MgCdZn2S4 (Pm) by DFT (PBE) → volume 22.2 Å³/atom
PdFe (No. 156) by PET-OMat-S (machine-learned potential) (remark: without LO-TO splitting) → top optical phonon 240 cm-1
NiBrI (No. 160), +3% biaxial strain in the (0001) plane, other dimensions held by DFT (PBE) → largest spin moment on one atom 1.273 μB
Sn5CdO6 (No. 8), -1.5% uniaxial strain along [100] by PBE+D3(BJ) → energy relative to the unstrained cell 1.115 meV/atom, uniaxial stress, positive in tension -1.287 GPa
Sb2Te3 (No. 166) by PBE+D2 → volume 32.1 Å³/atom; vs experimental value: volume 31.97 Å³/atom (302 K, diffraction)
BiNaTe2 (No. 166) by DFT (PBE) → energy of formation -0.55 eV/atom
ScAlB2N4 (R3m), on the lattice of GaAlB2N4 by DFT (PBEsol) → mean distance to the nearest neighbour 1.645 Å, mean distance from the Sc site to its 4 nearest neighbours 1.947 Å
Co2RhTa (No. 123) by r2SCAN+rVV10 (remark: without LO-TO splitting) → top optical phonon 271 cm-1
hcp Zn, -1% uniaxial strain along [0001] by DFT (PBE) → density of states within about 0.2 eV of the Fermi level 0.179 states/eV per atom, mean Fermi velocity 14.62 10⁵ m/s
Sn2Cu5Ag (No. 25), +0.8% biaxial strain in the (001) plane by DFT-LDA → density of states within about 0.2 eV of the Fermi level 0.247 states/eV per atom
MoZr2HfO8 (No. 115) by HSE06@PBE → largest spin moment on one atom 1.673 μB
Pt3Ge3BC (No. 38) by MACE-MPA-0 (machine-learned potential) → volume 17.8 Å³/atom